First-principles data

Calculations on monoclinic SrSi4O9 in C2/m, monoclinic with r²SCAN yield a magnetic moment of 0.00 Bohr magnetons per atom.
With r²SCAN, we obtain for BaIrTe2 in P4/nmm a magnetic moment of 0.00 Bohr magnetons per atom.
Calculations on orthorhombic SnPdTh in Pnma, orthorhombic with r²SCAN (remark: the magnetic order is undecided) yield a magnetic moment of 0.06 Bohr magnetons per atom.
With r²SCAN, we obtain for tetragonal Ag2BaSiTe4 in I-42m, tetragonal a computed minimum direct band gap of 0.38 eV and a computed band-gap energy (incl. SOC) of 0.41 eV.
With r²SCAN, we obtain for hexagonal AlLiC in P63mc, hexagonal a cell volume per atom of 9.8 Å^3/atom.
Calculations on rhombohedral Fe16ZrHf3Sc4 (11-23) in R3m, rhombohedral with r²SCAN yield an E_surf of 2.45 J/m².
Calculations on NaLu2AgO4 in P-3m1 with r²SCAN+rVV10 yield a CB to CB+1 separation ΔE at the CBM k-point of 2.05 eV, a minimum energy spacing between the highest and second-highest valence bands near the band edge of 0.55 eV, an effective hole mass mh* along the direction of smallest mass of 2.07 m_0, a hole effective mass in the heaviest direction of 29.33 m_0, an absolute VBM offset between spin channels of 0.00 eV and a vertical energy spacing from the valence band edge to the next band below of 0.84 eV.
In the lab, Ta2Sr2O7 (Cmcm) shows a band gap of 4.6 eV. Calculations on orthorhombic Ta2Sr2O7 in Cmcm, orthorhombic with HSE06 yield a computed minimum direct band gap of 4.50 eV, a computed band-gap energy (incl. SOC) of 4.47 eV, a mass density of 6.99 g/cc and a formation energy ΔEcp relative to the most competing phases of -21 meV/atom.
With r²SCAN, we obtain for orthorhombic B4As3P in Pmn21, orthorhombic a formation energy of -0.18 eV/atom.
Calculations on tetragonal Ga2Pd2Ca (105) in I4/mmm, tetragonal with PBEsol yield an E_surf of 1.14 J/m².
With r²SCAN0, we obtain for LiSr15(O2)16 in C2 a computed band-gap energy of 2.91 eV.
Calculations on monoclinic TaMnLaSrO6 in P21, monoclinic with r²SCAN+U yield a magnetic moment of 0.00 Bohr magnetons per atom.
Calculations on monoclinic Ba3Ge2S2 in P2/c, monoclinic with r²SCAN yield a cell volume per atom of 34.3 Å^3/atom.
Experimentally, Ti3Bi4O12 (phase not stated) has a band gap of 3.1 eV. With HSE06, we obtain for cubic Ti3Bi4O12 in I-43d, cubic a computed band-gap energy of 5.06 eV.
With PBEsol, we obtain for Sc4TaGe3 in I4/mcm a magnetic moment of 0.00 Bohr magnetons per atom.
With r²SCAN, we obtain for Tl3VO4 in P63 a mass density of 7.02 g/cc, a formation energy ΔEcp relative to the most competing phases of -42 meV/atom and a cohesive energy of 4.47 eV/atom.